[GGA-PBEsol] rhombohedral Li2SbBiO6 (R3): mean electron effective mass = 0.45 electron masses
[rev-vdW-DF2] trigonal Ge2SbAlSe5 (P3m1): volume = 23.4 Å³ per atom
[r²SCAN] monoclinic Ti4PtNi3Si4 (Pm), +1.2% biaxial strain parallel to (001): longest distance from Si to its first shell of neighbours = 2.707 Å, strain normal to the (001) plane = -0.798 %
[LDA] tetragonal ordered Ga0.5Al0.5Sb (P-4m2): elastic Debye temperature = 274.1 K
[GGA-PBE] ZrTiGe4O12 (C2), +2.4% shear strain between [001] and [010]: mean distance to the nearest neighbour = 1.792 Å, longest distance from Ge to its first shell of neighbours = 1.807 Å
[SevenNet-0 (machine-learned potential)] Ba2ZrRuO6 (Fm-3m): volume = 14.3 Å³ per atom
[GGA-PBEsol] tetragonal TiRuIrAl (P4mm): volume = 13.8 Å³ per atom
[LDA] orthorhombic ZrAlB4 (Pmmm), biaxially strained by +2% in the (001) plane, cell otherwise fixed: density of states within about 0.2 eV of the Fermi level = 0.168 states/eV per atom, energy relative to the unstrained cell = 12.14 meV/atom, mean in-plane stress, positive in tension = 10.21 GPa
[PET-OMAD-S (machine-learned potential)] rhombohedral ZrTi6N7 (R-3m): formation energy = -1.94 eV per atom
[revPBE] cubic Ag2HgGe (F-43m), in the unit cell of Ag2HgSn: density of states within about 0.2 eV of the Fermi level = 0.464 states/eV per atom, mean Fermi velocity = 8.488 10⁵ m/s
[rev-vdW-DF2] hexagonal TaWTe4 (P-6m2): volume = 26.5 Å³ per atom
[GGA-PBEsol] orthorhombic RuWO5 (Amm2), +3.38% shear, axes [010] and [001]: mean distance to the nearest neighbour = 1.878 Å, shortest distance from Ru to its first shell of neighbours = 1.869 Å, longest distance from Ru to its first shell of neighbours = 2.102 Å
[GGA-PBEsol] MoW3S2Se6, two-dimensional (2D) nanosheet, strained +1% along both in-plane axes (remark: doubtful): electron affinity = 3.98 eV
[GGA-PBE] tetragonal tin(IV) oxide (P42/mnm), in the unit cell of PbO2: mean distance to the nearest neighbour = 2.192 Å, mean distance from the Sn site to its 6 nearest neighbours = 2.208 Å
[GGA-PBE] trigonal Sc5FeN6 (P-3m1) (remark: doubtful): formation energy = -1.55 eV per atom
[GGA-PBEsol] L12 Ni3Ge, under 2 GPa pressure: mean Fermi velocity = 1.637 10⁵ m/s
[GGA-PBEsol] rhombohedral Li2MgC2O6 (R-3): formation energy = -2.04 eV per atom
[AM05] rock-salt TaC (Fm-3m) (remark: without LO-TO splitting): highest zone-center phonon frequency = 566 cm⁻¹
[GGA-PBEsol] orthorhombic Sn5S2Se2Te (Imm2), biaxially strained by +1.5% in the (010) plane, cell otherwise fixed: mean distance to the nearest neighbour = 2.884 Å, shortest distance from Sn to its first shell of neighbours = 2.810 Å, longest distance from Sn to its first shell of neighbours = 3.227 Å
[SevenNet-0 (machine-learned potential)] tetragonal BaPbHf2O6 (P4/mmm), +1.6% biaxial strain parallel to (001): volume = 14.9 Å³ per atom
[PBEsol+D3] orthorhombic Si2GeO6 (C222), uniaxially strained by +1% along [100]: calculated band gap = 4.50 eV
[PET-OMat-S (machine-learned potential)] hcp columbium (P63/mmc): lowest optical phonon at the zone centre (negative if imaginary) = -75.03 cm⁻¹
[optB88-vdW] GaAlN2 (Cm), Cm order with 44% unlike pairs (remark: doubtful: it includes the strain energy of another functional's geometry): energy relative to the Cm order with 50% unlike pairs = 1.267 meV/atom
[GGA-PBEsol] wurtzite zinc monosulfide: static dielectric constant = 8.8 [measured: ZnS (F-43m): static permittivity = 8.9 (300 K, oscillator fit to infrared reflectivity)]
[GGA-PBEsol] hexagonal TiNbAlC (P-6m2), +0.5% biaxial strain parallel to (0001): density of states within about 0.2 eV of the Fermi level = 0.353 states/eV per atom, energy relative to the unstrained cell = 0.801 meV/atom, mean in-plane stress, positive in tension = 1.774 GPa
[PW91] rhombohedral elemental bismuth (R-3m), under 3 GPa pressure (remark: doubtful): density of states within about 0.2 eV of the Fermi level = 0.060 states/eV per atom, Drude plasma energy (mean over directions) = 2.236 eV, Drude plasma energy (in the basal plane) = 2.445 eV, Drude plasma energy (along c) = 1.747 eV, resistivity times mean free path, ρλ (mean over directions) = 75.61 10⁻¹⁶ Ω m², resistivity times mean free path, ρλ (in the basal plane) = 66.07 10⁻¹⁶ Ω m²
[revPBE] vanadium(III) oxide bromide, two-dimensional (2D) nanosheet: calculated band gap = 0.00 eV
[GGA-PBEsol] Ga2AlN3 (Immm), +0.5% uniaxial strain along [001]: hole mass (harmonic mean over directions) = 0.592 m_e, energy relative to the unstrained cell = 0.231 meV/atom, uniaxial stress, positive in tension = 2.104 GPa
[B3PW91] monoclinic K4AgAuSbAs (Cm): calculated band gap = 2.00 eV
[MACE-MPA-0 (machine-learned potential)] tetragonal Fe3C2 (I4/mmm), +1.5% biaxial strain parallel to (001): volume = 9.2 Å³ per atom
[HSE06@PBE] cubic ordered AlAs0.5Sb0.5 (F-43m): calculated smallest direct gap = 1.145 eV
[GGA-PBEsol] MgCdZn2S4 (Amm2): mean electron effective mass = 0.19 electron masses